Simulation summary

When diamond-cubic Ge [Fd-3m] is calculated with BEEF-vdW, the unit-cell parameter a is 5.803 Å. When Ge (Fd-3m) is measured, a = 5.66 Å.